Calculated properties

compound  space group  system  functional  remark  result  expt.
Al2 Ga3 P4 Sb1 (010)  Cm, No. 8  film thickness 3.9 Å  HSE06  -  calculated bandgap energy 2.51 eV  -
Al1 O1 Sr3  Pm-3m, No. 221  -  PBEsol  -  density of electronic states g(E) within roughly 0.4 eV on either side of the Fermi level 0.704 states/eV per atom; GH 21.75 GPa; Hill Young's modulus EH 55.82 GPa; C11 58.28 GPa; C12 35.21 GPa; C44 33.22 GPa  -
P2 S1 Sc4 Se1  C2/c, No. 15  -  PBEsol  -  density of electronic states g(E) within roughly 0.4 eV on either side of the Fermi level 0.359 states/eV per atom; alloy formation enthalpy from the Pmmn parent compounds Sc2PSe and Sc2PS 2.799 meV/atom  -
Sn2Ge3Te5  Cm  (010) surface, 4.3 Å film  r2SCAN  -  conduction band minimum below the vacuum level 3.91 eV  -
C1 Ta1 Zr1 (110)  C2/m, No. 12  film thickness 12.1 Å  AM05  -  work function Φ 2.51 eV  -
Ge2 N1 Sc2 Ti2 (100)  I4/mmm, No. 139  film thickness 10.0 Å  r2SCAN  -  average nearest-neighbor distance 2.303 angstrom; distance between the top and bottom atomic planes of the slab 8.342 angstrom; separation of the closest pair of atoms 1.968 angstrom  -
Rh2 Ru1 (11-20)  P-3m1, No. 164  film thickness 4.0 Å  PBEsol  -  work function Φ 4.54 eV  -
CsCl-type OsAl (110)  -  film thickness 12.7 Å  PBEsol  -  density of electronic states g(E) within roughly 0.2 eV on either side of the Fermi level 0.878 states/eV per atom  -
Hf2Ti2SnS10  C2/m  sheet, 2 layers  r2SCAN+rVV10+SOC  -  E_vac − E_VBM 6.61 eV  -
Bi3 Ge4 In1 Te10  Pm, No. 6  -  r2SCAN+rVV10  -  density of electronic states g(E) within roughly 0.4 eV on either side of the Fermi level 0.205 states/eV per atom  -
1T-TiS2  P-3m1, No. 164  Fe(Ti) center, 25% Fe doping  r2SCAN+rVV10  -  net magnetic moment of the simulation cell (spin only) 4.043 μ_B; largest atomic spin magnetic moment 3.357 μ_B  -
Cu1 S1 Sc1 Se1 (100)  C2/m, No. 12  film thickness 18.6 Å  r2SCAN+D3(BJ)  -  conduction band minimum below the vacuum level 3.97 eV  -
epsilon-FeSi  -  -  HSEsol  -  calculated largest eigenvalue gap in the neighborhood of the Fermi level 1.402 eV; calculated E_LUMO − E_HOMO 1.402 eV  band gap = 0.06 eV (B20 cubic chiral, single crystal, electrical resistivity)
F2 K2 O5 P2  C2/c, No. 15  Cs(K) center, 1 in every 8 substituted  r2SCAN+D4  doubtful: the cell isn't fully relaxed  substitution energy E_sub 0.28 eV  -
Al1 Sb1 Ti4 (110)  C2/m, No. 12  film thickness 13.6 Å  PBEsol  -  work function Φ 3.06 eV  -
tungstenite (WS2)  P63/mmc, No. 194  isolated sheet, layer count 3  PET-OMAD-S+D3(BJ) (machine-learned potential)  -  cleavage energy 0.95 J m⁻²  -